Calculated properties

compound; symmetry; case; theory; V/N [Å³ per atom]; measured
Li3Y2AsP2; R-3m, no. 166; -; DFT (r2SCAN); 18.3; -
FeSn(BO3)2; R-3; -; r2SCAN+U; 9.9; -
murdochite-type Ni6MnO8; Fm-3m, no. 225; -; r2SCAN+U; 9.6; volume = 9.60 Å³/atom (diffraction)
Li3BiO4; P42/mnm, no. 136; -; r2SCANh; 9.9; -
KFeF4; Cmcm, no. 63; -; hybrid DFT (HSE06); 15.6; KFeF4 (Pmn21): volume = 15.11 Å³/atom (diffraction)
C4O2S4; P21/c, no. 14; -; r2SCAN+D4; 16.8; volume = 17.27 Å³/atom (293 K, diffraction)
LiOsO2F2; P-421m; -; DFT (r2SCAN); 10.7; -
C5H2NBrCl4; P1; no spin; r2SCAN+D4; 18.4; -
LiScF4; Cccm, no. 66; -; DFT (r2SCAN); 15.3; -
Co3(PO4)2(OH)2; P-1, no. 2; -; r2SCAN+U; 9.6; -
KSrTiNbO6; P4mm, no. 99; -; DFT (r2SCAN); 12.5; -
LaAuIn; P63/mmc, no. 194; ISPIN = 1; DFT (PBE); 26.2; LaAuIn (P-62m): volume = 24.79 Å³/atom (diffraction)
In2Cr3O12; C2; no spin; DFT (PBE); 21.2; -
CsSbS2; C2/c; -; r2SCAN+rVV10; 35.5; CsSbS2 (P21/c): volume = 32.64 Å³/atom (diffraction)
Cs5AgSn4; I-4m2, no. 119; -; DFT (PBE); 64.3; -
TiMnFe2Co4; I4/mmm, no. 139; -; DFT (r2SCAN); 12.0; -